Simulation summary

Q: What does r²SCAN+D3(BJ) give for rhombohedral ordered In₀.₇₅Ga₀.₂₅Se₀.₅S₀.₅ in R3m, no. 160 (+3% uniaxial deformation along [112̄0], cell otherwise fixed)?
A: The wavenumber of the lowest-lying optical phonon at the Brillouin zone centre (negative if imaginary) is 17.88 cm^-1.

Q: What does rVV10 give for CsTcF6 in Fm-3m?
A: The volume is 28.5 Å^3/atom.

Task: estimate the LC-ωPBE result for rhombohedral CsNaLiLaI₆ in R3, no. 146.
Answer: calculated band gap 9.45 eV

Task: estimate the evGW0@PBEsol result for trigonal Sc₂InN₃ in P3̄m1, no. 164 (uniaxial strain ε = -0.5% along [0001]).
Answer: calculated band gap 2.30 eV

Task: estimate the rVV10 result for hexagonal germanium disulfide in P6₃mc, no. 186.
Answer: volume 20.4 Å^3/atom
Experiment gives GeS2 (I-42d) a volume of 22.88 Å³/atom (diffraction).

Task: estimate the DFT (PBEsol) result for hexagonal ordered RbGaSi₀.₅Ge₀.₅ in P6̄m2, no. 187 (biaxially strained by +2% in the (0001) plane) (remark: without LO-TO splitting).
Answer: maximum zone-center phonon frequency (no LO-TO splitting) 316 cm^-1

Task: estimate the PET-OMat-S (machine-learned potential) result for rhombohedral NaTlSe₂ in R3̄m, no. 166.
Answer: wavenumber of the lowest-lying optical phonon at the Brillouin zone centre (negative if imaginary) 46.68 cm^-1

Q: What does r2SCAN meta-GGA give for tetragonal Ga₂AlP₂Sb in I4̄m2, no. 119?
A: The electron band mass is 0.14 mₑ.

Q: What does MACE-MPA-0 (machine-learned potential) give for tetragonal TiNb₂Cr in P4/mmm, no. 123?
A: The formation energy is 0.07 eV atom⁻¹.

Q: What does HSE06 hybrid DFT give for TiNbGe in Ima2?
A: The calculated band gap is 0.00 eV.

Q: What does r2SCAN meta-GGA give for tetragonal BaZnIn₃ in I4̄m2, no. 119?
A: The wavenumber of the lowest-lying optical phonon at the Brillouin zone centre (negative if imaginary) is 25.58 cm^-1.

Task: estimate the PET-OMat-S (machine-learned potential) result for triclinic HgSc₂SeTe₃ in P1, no. 1 (keeping the HgAl₂SeTe₃ lattice) (remark: without LO-TO splitting).
Answer: maximum zone-center phonon frequency (no LO-TO splitting) 280 cm^-1

Q: What does r2SCAN meta-GGA give for orthorhombic Pd₃Al in Immm, no. 71?
A: The average DOS within approximately ±0.4 eV of the Fermi level is 0.509 states/eV per atom and the maximum zone-centre vibrational frequency of the computational cell is 233.3 cm^-1.

Task: estimate the DFT (PBEsol) result for orthorhombic Mg₂CdSe₂Te in Cmc2₁, no. 36 (uniaxial strain ε = -3% along [100]) (remark: without LO-TO splitting).
Answer: maximum zone-center phonon frequency (no LO-TO splitting) 289 cm^-1

Task: estimate the SevenNet-0 (machine-learned potential) result for tetragonal NaLiSeO₄ in I4̄, no. 82.
Answer: formation energy -1.42 eV atom⁻¹

Q: What does r2SCAN meta-GGA give for orthorhombic ScZrIr₂ in Cmmm, no. 65?
A: The formation energy is -1.01 eV atom⁻¹.